ordered In<sub>0.2</sub>Ga<sub>0.8</sub>N (I-4, no. 82) by PBEsol+D3 → theoretical smallest valence-to-conduction band gap at the same k-point 1.222 eV; vs lab value: In0.2Ga0.8N (alloy, P63mc): band gap = 2.58 eV (film, 51 nm, band-edge photoluminescence peak)
Sn2AsSe (R-3m) by MACE-MPA-0 (machine-learned potential) → V/N 25.6 Å³/atom